First-principles data

| Crystal | Space group | Case | Theory | Remark | Calculated band gap [eV] | measured |
|---|---|---|---|---|---|---|
| BiScPbSrO6 | R3 | - | HSE06 | - | 3.0 | - |
| PbSn3Os4V4Li4 | P-43m | - | PBEsol+DMFT | - | 0.0 | - |
| SnCd3S2Te2 | Pmm2 | - | HSE06 | - | 0.0 | - |
| niobium nickel germanide Nb2NiGe2 | C2/m | - | HSE12s | - | 0.0 | - |
| rock-salt plutonium monoantimonide (001) surface | - | 12.3 Å thin film | optB86b-vdW | - | 0.0 | - |
| Rh-Co-Ni compound RhCo3Ni2 | Pm | - | HSE06 | - | 0.0 | - |
| barium thioaluminate (100) surface | P4/nbm | 3.8 Å thin film | HSE06 | - | 4.0 | bulk BaAl2S4 (cubic, Pa-3): band gap = 4.1 eV |
| FeSi | - | (110) film, about 14 Å thick, with Os for the outermost Fe | PBEsol | - | 0.0 | - |
| Bi3Sc9CN2 | P-3m1 | - | HSE06 | - | 0.0 | - |
| yttrium copper silicide YCuSi | P-6m2 | (11-20) facet, 8.1 Å thin film | HSE06 | - | 0.0 | - |
| U-Fe-Pt-Ga compound U3Fe2PtGa3 | P-6 | - | r2SCAN | doubtful: the cell isn't fully relaxed | 0.0 | - |
| trititanium aluminide (100) surface | I4/mmm | 5.9 Å thin film | HSE06 | - | 0.0 | bulk Ti3Al (P63/mmc): band gap = 0 eV (metallic, no gap) |
| NiIrCu12 | P-1 | - | PBEsol | - | 0.0 | - |
| dithallium tritelluride (010) surface | C2/c | 6.5 Å thin film | SG4 | - | 0.6 | bulk Tl2Te3 (C2/c): band gap = 0.68 eV |
| ReMo2SSe5 | Cm | 2D sheet, 2L | HSE06+D3(BJ) | - | 0.0 | - |
| Au-Ag-In compound Au2Ag12In5 | - | thin film exposing the (100) face, ≈13-Å-thick layer with the outermost In substituted by Pd, indices in the ordered crystal's lattice basis | HSE06 | - | 0.0 | - |